formula & symmetry & case & method & remark & result & experimental value \\
\hline
VCo2Ga & Fm-3m & - & LDA & - & computed band gap 0.00 eV & - \\
zirconium ditelluride & P6$_3$mc & [11-20] axis strained uniaxially by +1.2% & HSE06+D3(BJ) & - & computed band gap 0.00 eV & - \\
AlMo$_2$Rh & P4/mmm & - & MACE-MPA-0 (machine-learned potential) & - & elastic constant C44 138.5 GPa; Poisson's ratio (Hill average) 0.326; longitudinal speed of sound in a polycrystal 6.314 km/s; transverse speed of sound in a polycrystal 3.211 km/s; elastic Debye temperature 435.0 K & - \\
Al$_5$CoNi$_3$Pt & I4mm & - & PBEsol & - & volume 12.2 Å³ per atom & - \\
C$_{34}$H$_{44}$ & P-1 & 1.5 GPa & rVV10 & doubtful: the cell isn't fully relaxed & volume 7.5 Å³ per atom & C34H44 (P-1) at ambient pressure: volume = 8.63 Å³/atom (223 K, diffraction) \\
SSeW & P-6m2 & ordered, space group P-6m2, 0% unlike pairs & GFN1-xTB (tight binding) & doubtful: it relaxed to a cell whose proportions differ from the given one's by over 8% & energy relative to the P3m1 order -3.380 meV/atom & - \\
CNa$_4$SSr & P-6m2 & - & PBEsol & - & energy of formation 0.11 eV per atom & - \\
thionyl fluoride & P2$_1$/c & 1 GPa & rev-vdW-DF2 & - & volume 15.3 Å³ per atom & - \\
Ruddlesden-Popper strontium orthotitanate & - & - & LDA & doubtful & mean electron mass 0.59 electron masses & - \\
C$_2$N$_2$S$_2$Se & Pnma & (001)-plane biaxial strain: +3.6%, cell clamped out of plane & rVV10 & - & hole mass (harmonic mean over directions) 2.765 m_e; energy relative to the unstrained cell 4.558 meV/atom; mean in-plane stress, positive in tension 0.952 GPa & - \\
CoPd$_2$Pt & Pmmm & - & MACE-MPA-0 (machine-learned potential) & - & lowest optical phonon at the zone centre (negative if imaginary) 94.19 cm⁻¹ & - \\
C$_2$H$_6$IP & Pbca & - & rVV10 & - & bulk modulus 10 GPa & - \\
CoRu$_4$V$_5$ & P4/mmm & biaxial ε$_∥$ = -2.25%, (001) plane & r2SCAN & - & lattice constant a 2.926 Å; lattice constant c 15.18 Å; density 9.170 g/cm³; mean distance to the nearest neighbour 2.550 Å; shortest distance from Co to its first shell of neighbours 2.504 Å; longest distance from Co to its first shell of neighbours 2.950 Å & - \\
zinc metatitanate & Pnma & - & r2SCAN & - & density 5.373 g/cm³; mean distance to the nearest neighbour 1.969 Å; lattice constant a 5.204 Å; lattice constant b 7.506 Å; lattice constant c 5.103 Å; mean distance from the Zn site to its 8 nearest neighbours 2.341 Å & ZnTiO3 (R-3): density = 5.16 g/cm³ \\
Fe$_3$MnNi$_8$ & Fmmm & - & PBEsol & - & energy of formation -0.04 eV per atom & - \\
H$_8$Ni$_3$O$_{12}$P$_2$ & P2$_1$/c & - & HSE06 & - & mean distance from the Ni site to its first shell of neighbours 2.079 Å & - \\
CoNi$_3$Si$_4$V$_4$ & Pmm2 & 8 GPa & r2SCAN & - & longest distance from V to its first shell of neighbours 2.948 Å; change in volume -3.878 % & - \\
Fe$_5$In$_4$Mn & P4/mmm & - & PBEsol & - & energy of formation 0.25 eV per atom & - \\
Al$_7$PSb$_6$ & I-4m2 & - & SCAN & - & hole mass (harmonic mean over directions) 0.211 m_e & - \\
TiSTe & P2/m & - & rVV10 & - & bulk modulus 36 GPa & - \\
As$_4$B$_3$Ga$_3$Sb$_2$ & P3m1 & - & LDA & doubtful: it includes the strain energy of another functional's geometry & energy of formation 0.08 eV per atom & - \\
Ba6Mo2N6O & R-3 & - & PBEsol & - & hole mass (harmonic mean over directions) 0.874 m_e; shear modulus (Hill average) 24.78 GPa; Young's modulus (Hill average) 64.74 GPa; elastic constant C11 103.9 GPa; elastic constant C12 38.52 GPa & - \\
Ge2Si3 & Imma & +2% biaxial strain in the (010) plane, other dimensions held & r2SCAN & - & mean electron mass 0.21 electron masses & - \\
MnMoF6 & P63/mmc & - & PET-OMat-S (machine-learned potential) & - & lowest optical phonon at the zone centre (negative if imaginary) -237.5 cm⁻¹ & - \\